First-principles data

Calculations on rutile SnO2 [P4_2/mnm] ([001], [100] shear strain component = +1.2%) with HSE06@PBE yield a theoretical minimum direct energy gap of 2.724 eV. Measurements on unstrained SnO2 (P42/mnm) find a band gap of 3.59 eV.